Simulation summary

crystal  space group  system  theory  remark  result  experiment
TiSbTe  #12  neutral V_{Sb} defect, 30-atom supercell, referenced to the pure elements  HSE06  doubtful: it includes the strain energy of another functional's geometry  formation energy 1.2 eV  -
MgLa2GeO6  R-3  Mo substituting for Mg, 1 in 4  r²SCAN+rVV10  -  calculated maximum gap around the Fermi energy 2.698 eV; calculated highest occupied to lowest unoccupied eigenvalue gap 0.935 eV  -
YbAl₃B₄O₁₂  #155  neutral V_{Al} defect, 40-site supercell  SCAN  4f moments left out  M_tot per cell 3 Bohr magnetons; largest local magnetic moment (spin contribution) 0.457 Bohr magnetons  -
ordered In₀.₅Ga₀.₅As  #115  (100)-oriented surface, slab thickness = 14.5 Å  r²SCAN+D3(BJ)-ATM  -  ionization potential 5.0 eV  -
Hf2PtNiSi2  R3m  (11-20) surface, 4.2 Å film  PET-OMat-S+D3(BJ) (machine-learned potential)  -  E_surf 2.4 J/m2  -
Sc₄SnSe₂S  #74  -  HSE06  -  formation energy per atom -1.5 eV/atom  -
delafossite LaCuO₂  -  Eu_{La} defect, 1 of 8 replaced  GGA-PBEsol  -  calculated maximum gap around the Fermi energy 1.889 eV; calculated highest occupied to lowest unoccupied eigenvalue gap 0.098 eV  -
ZrSSe  #10  -  HSE06+D3(BJ)  -  calculated maximum gap around the Fermi energy 1.138 eV; calculated highest occupied to lowest unoccupied eigenvalue gap 1.138 eV  ZrSSe (alloy, P-3m1): band gap 1.32 eV (optical absorption)
CoPtNi₃Al₃  #99  (110)-oriented surface, slab thickness = 8.0 Å  GGA-PBEsol  -  E_vac − EF 4.9 eV  -
FrCsMn2Br6  P-6m2  -  LDA+U  not the ground state  Hill shear modulus 8.18 GPa; Hill Young's modulus EH 21.67 GPa; highest Gamma-point phonon wavenumber of the calculated cell 238.4 cm-1; largest local magnetic moment (spin contribution) 4.577 Bohr magnetons; Poisson's ratio (Hill) 0.326; polycrystalline longitudinal sound velocity 2.466 km/s  -
Ta₄NbVN₆  #174  neutral vanadium-on-tantalum antisite (site 1 of 3), 36-atom supercell, referenced to the pure elements  optB86b-vdW  doubtful: it includes the strain energy of another functional's geometry  formation energy 0.3 eV  -
Sr2Zn6Ga3  P-62m  (10-10) surface, 6.7 Å film  BEEF-vdW  -  calculated band gap Eg 0.0 eV  -
Ba₆ZrO₈  #225  -  rigid-ion Morse (force field)  -  bulk modulus B0 58 GPa  -
V₂AlC  #160  (112̄0)-oriented surface, slab thickness = 8.6 Å  r²SCAN  -  E_vac − EF 3.8 eV  -
CsCoF3  P63/mmc  (11-20) surface, 6.2 Å film  HSE06  doubtful: the cells may be in different spin or electronic states, so their differences needn't come from the stated change  calculated band gap Eg 4.2 eV  -
IrZn2Ge  -  (0001) film, about 8 Å thick (on the ordered crystal's own axes), with Cd for the outermost Zn  GGA-PBEsol  -  E_vac − EF 3.2 eV  -